BaVNiP2 (space group I-4m2)
functional: SCAN
magnetic moment: 0.2 μB per atom

NbMo2SiN2 (space group P4mm)
functional: AM05
remark: doubtful: it includes the strain energy of another functional's geometry
formation enthalpy: -0.3 eV atom⁻¹

Ruddlesden–Popper Sr4Ti3O10
functional: rigid-ion Morse (force field)
V/N: 13 Å³/atom

NaPbCoH6 (space group Cm)
functional: RPA@r²SCAN
remark: doubtful: it includes the strain energy of another functional's geometry
formation enthalpy: 0.1 eV atom⁻¹

YFeC2 (space group P4/nmm)
functional: GGA-PBEsol
magnetic moment: 0.2 μB per atom

PtNi3S6 (space group R3)
functional: GGA-PBEsol
formation enthalpy: -0.4 eV atom⁻¹

ordered Hf0.5Ti0.5O2 (space group P-42_1m), -1.6% biaxial strain in the (001) plane
functional: GGA-PBEsol
strain energy Es: 7.320 meV/atom
average in-plane stress (tensile positive): -6.264 GPa

UCoGa (space group P-62m)
functional: optB88-vdW+SOC
magnetic moment: 0.3 μB per atom
experimental value: saturation moment per atom = 0.2167 μB (spontaneous magnetization)

Pt3Pd4Sn (space group C2/m)
functional: optPBE-vdW
remark: doubtful: it includes the strain energy of another functional's geometry
formation enthalpy: -0.2 eV atom⁻¹

Cu2ZnVS4 (space group I-42m), on the lattice of Cu2ZnSnS4
functional: HSE
magnetic moment: 0.1 μB per atom

FeRu5Si4 (space group P4/mmm)
functional: r²SCAN
remark: not the ground state
density: 8.937 g/cm³
average distance from each atom to its closest neighbor: 2.500 Å
cell parameter a: 2.919 Å
c-axis lattice parameter: 14.69 Å
average distance from the Fe site to its 14 nearest neighbors: 2.738 Å

TaSn3Se8 (space group P-3m1), on the lattice of TaSn3S8
functional: rev-vdW-DF2
theoretical E_gap: 0.0 eV

PdGa (space group Pm-3m)
functional: r²SCAN
density: 10.03 g/cm³
average distance from each atom to its closest neighbor: 2.665 Å
cell parameter a: 3.078 Å
average distance from the Ga site to its 8 nearest neighbors: 2.665 Å

Ta4MoRuC2N4 (space group Cm), +1% biaxial strain in the (001) plane
functional: AM05
V/N: 11 Å³/atom

WMo2S2Se4 (space group Cm), -1.2% biaxial strain in the (001) plane
functional: PET-OMAD-S+D3(BJ) (machine-learned potential)
V/N: 18 Å³/atom

ordered Sn0.375Ge0.25Si0.375 (space group P3m1)
functional: GFN1-xTB (tight binding)
c44: 16.75 GPa
ν_VRH: 0.362
empirically estimated Vickers hardness: 2.738 GPa
polycrystalline P-wave velocity: 4.258 km s⁻¹
S-wave velocity of the polycrystalline material: 1.981 km s⁻¹
Debye temperature from elastic constants: 223.3 K

ScC3O6H3 (space group R3m)
functional: r²SCAN
remark: doubtful
orientationally averaged effective hole mass (harmonic average): 1.474 m₀

Y4AsN2Se (space group P2/m)
functional: PET-MAD-S 1.6 (machine-learned potential)
min. optical phonon freq. at Γ (imag. as negative): 118.2 cm^-1

rhombohedral BiFeO3 (space group R3c), +1% biaxial strain in the (11-20) plane
functional: HISS
remark: doubtful
orientationally averaged effective hole mass (harmonic average): 1.983 m₀

Ba4Zr3Se10 (space group I4/mmm)
functional: TASK
theoretical E_gap: 0.8 eV

RuNiPt5Al (space group Pmm2)
functional: SevenNet-l3i5 (machine-learned potential)
remark: without LO-TO splitting
top zone-centre optical mode: 243 cm^-1

ordered PbZnS0.5Se1.5 (space group R3m)
functional: r²SCAN
formation enthalpy: -0.6 eV atom⁻¹

Sr3V2Se7 (space group I4/mmm), at 4.5 GPa
functional: HSE
theoretical E_gap: 0.0 eV

LaAlSe3 (space group Pm-3m)
functional: r²SCAN+D3(BJ)
electronic DOS in a window of about ±0.2 eV centered on the Fermi energy: 0.145 states/eV per atom

Cs2PdIClBr2 (space group Pm)
functional: r²SCAN
remark: doubtful
electron effective mass: 1.01 m₀

Na3BrI2 (space group Cm)
functional: HSE
theoretical E_gap: 4.7 eV

KHCl2 (space group P21/m), on the lattice of TlHCl2
functional: r²SCAN+rVV10
remark: doubtful: it relaxed to a cell whose proportions differ from the given one's by over 8%
theoretical E_gap: 6.0 eV

Fe3CoNi12 (space group P4/mmm)
functional: MEAM (force field)
V/N: 11 Å³/atom

C8H6S2 (space group P2_1/c), +1.2% shear strain between [001] and [010]
functional: PBEsol+D3(BJ)
theoretical E_gap: 2.5 eV

PbSn2HgTe4 (space group P2/m)
functional: GGA-PBEsol
electronic DOS in a window of about ±0.4 eV centered on the Fermi energy: 0.361 states/eV per atom

C9H10N2 (space group P2_1)
functional: rVV10
V/N: 9 Å³/atom
experimental value: volume = 9.33 Å³/atom (153 K, diffraction)

TbPdAl5 (space group P4/mmm)
functional: LDA+U
electronic DOS in a window of about ±0.2 eV centered on the Fermi energy: 0.304 states/eV per atom
spin polarization P close to the Fermi level: -0.22 %
maximum site-projected spin moment: 5.962 μB